Formula, Symmetry, System, Theory, Remark, Result, experiment
ordered In0.75Ga0.25P0.75Sb0.25, #8, +3% uniaxial strain along [010], DFT (r2SCAN), -, cell volume per atom 27 Å³/atom, -
ordered MgSe0.8Te0.2, #160, -, GAM, -, calculated energy gap 1.5 eV, -
wurtzite zinc telluride, -, -, DFT (r2SCAN), -, harmonic average of the effective mass of holes over crystal directions 0.281 mₑ, "ZnTe (zincblende, F-43m): hole mass 0.65 m_e (300 K)"
Sn2TiSe3Te3, Cm, -, PET-MAD-S 1.6 (machine-learned potential), doubtful: it includes the strain energy of another functional's geometry, E_form -0.5 eV per atom, -
YAlCl6, #5, -, rev-vdW-DF2, -, cell volume per atom 26 Å³/atom, -
Sr2MnO3, #15, -1% biaxial strain in the (001) plane, DFT-PBEsol, not the ground state, highest spin magnetic moment among all atomic sites 4.089 μ_B; E_strain 1.558 meV/atom; average in-plane stress (tensile positive) -1.491 GPa, -
Co2PdNi4, #107, -, EAM (force field), -, Hill shear modulus 66.97 GPa; VRH Young's modulus 177.5 GPa; C11 282.2 GPa; C12 85.96 GPa; C13 146.4 GPa; C33 204.3 GPa, -
Ti5Ru3, #123, +0.8% biaxial strain in the (100) plane, SCAN, -, calculated energy gap 0.0 eV, -
Ag7In, #69, -, MACE-MPA-0 (machine-learned potential), -, compression modulus 75 GPa, -
W4Ni, #87, -, DFT (r2SCAN), -, cell volume per atom 15 Å³/atom, -
magnesium oxide, -, -, PET-OMat-S (machine-learned potential), -, cell volume per atom 10 Å³/atom, volume 9.34 Å³/atom (diffraction)
HfZr2PdNi3As4, #6, -, DFT (LDA), -, mean density of states in a window of roughly ±0.4 eV centred on EF 0.367 states/eV per atom, -
Fe7SnAl4, #164, -, MACE-MPA-0 (machine-learned potential), -, compression modulus 151 GPa, -
monoclinic benzene (C6H6), -, at 3 GPa, DFT (LDA), -, cell volume per atom 7 Å³/atom, "C6H6 (P21/c) at ambient pressure: volume 8.31 Å³/atom (120 K, diffraction)"
Ta2MoS4Te2, #156, -, rev-vdW-DF2, -, E_form -0.9 eV per atom, -
In6GaAs7, R3, -, hybrid DFT (HSE06), -, calculated energy gap 0.5 eV, -
Hf5Al2N3, R-3m, +0.5% uniaxial strain along [11-20], DFT-PBEsol, -, cell volume per atom 15 Å³/atom, -
RbCd4Bi3, #123, -, DFT (LDA), -, reflectance at 589 nm 53.74 %; refractive index n (λ = 589 nm) 3.648; k at 589 nm 3.153; refractive index n (λ = 193 nm) 0.525; k at 193 nm 1.593, -
CrCo5, #38, -, DFT-PBEsol, doubtful, cell volume per atom 10 Å³/atom, -
BNH5Cl, #36, -, r2SCAN+rVV10, -, cell volume per atom 10 Å³/atom, "volume 10.29 Å³/atom (150 K, diffraction)"
Hf2VSi2, P4/mbm, -, PBEsol+DMFT, -, maximum long-time d-shell magnetic moment in the paramagnetic phase 0.400 μ_B; largest equal-time local magnetic moment of any d shell 1.924 μ_B; quasiparticle mass enhancement 1/Z 1.265, -
ZrVMoN3, #107, -, DFT (r2SCAN), "doubtful: a missing or small moment may come from starting with too little spin, or none", E_form -1.1 eV per atom, -
Ag8Ge, #139, -, DFT (r2SCAN), -, cell volume per atom 17 Å³/atom, -
IrPt2PdSi4, Pm, -1.6% uniaxial strain along [001], DFT-PBEsol, -, cell volume per atom 15 Å³/atom, -
VCuIn2, P4/mmm, -, DFT (r2SCAN), -, cell volume per atom 17 Å³/atom, -
LuCuCdAs2, P3m1, -, DFT (r2SCAN), -, cell volume per atom 22 Å³/atom, -
CoTi3Cu4, #99, +5.4% shear strain between [110] and [001], SevenNet-l3i5 (machine-learned potential), -, E_strain 7.361 meV/atom; shearing stress (τ) 3.313 GPa, -
ordered Ga0.4Al0.6P0.2As0.8, #44, -, DFT-PBEsol, -, cell volume per atom 22 Å³/atom, -
ordered MnAl1.5Ga1.5, #35, -, hybrid DFT (HSE06), doubtful: it includes the strain energy of another functional's geometry, E_form 0.0 eV per atom, -
Zr2AgAuIn4, #38, -, SOGGA, -, E_form -0.3 eV per atom, -
MoTi2C, #63, -, SG4, -, mean density of states in a window of roughly ±0.2 eV centred on EF 0.707 states/eV per atom, -
As2SeSBr2, #6, -, rev-vdW-DF2, -, cell volume per atom 26 Å³/atom, -